PET-OMat-S (machine-learned potential) predicts that HgCdS2 (#115) has an enthalpy of formation of -0.4 eV per atom.

DFT (PBE) predicts that FeBi2AlO6 (#146) has an enthalpy of formation of -1.6 eV per atom.

DFT (r2SCAN) predicts that BiScN2 (C2/m) (remark: doubtful: it includes the strain energy of another functional's geometry) has an enthalpy of formation of -0.6 eV per atom.

PET-OMAD-S (machine-learned potential) predicts that γ-MgH2 (started as Pca21) has an enthalpy of formation of -0.2 eV per atom. Experiment gives MgH2 (P42/mnm) a formation enthalpy of -76.1 kJ/mol.

MACE-MPA-0 (machine-learned potential) predicts that ReSnS3Te (#156) (remark: doubtful: it includes the strain energy of another functional's geometry) has an enthalpy of formation of -0.1 eV per atom.

DFT (PBE) predicts that Zn2MgO3 (#36) has an enthalpy of formation of -2.0 eV per atom.

PET-OMat-S (machine-learned potential) predicts that Nb2TaC3 (#38) has an enthalpy of formation of -0.2 eV per atom.

DFT (PBEsol) gives D03 GaFe3 (remark: doubtful: it includes the strain energy of another functional's geometry) an enthalpy of formation of -0.1 eV per atom.

rev-vdW-DF2 predicts that VTa3C4 (#221) has an enthalpy of formation of -0.6 eV per atom.

PET-MAD-S 1.6 (machine-learned potential) predicts that Cd4S3Se (#156) has an enthalpy of formation of -0.8 eV per atom.

DFT (PBEsol) gives NbNa3O8 (#121) an enthalpy of formation of -1.4 eV per atom.

rSCAN gives InSc3B2N6 (#5) (remark: doubtful: it includes the strain energy of another functional's geometry) an enthalpy of formation of -0.9 eV per atom.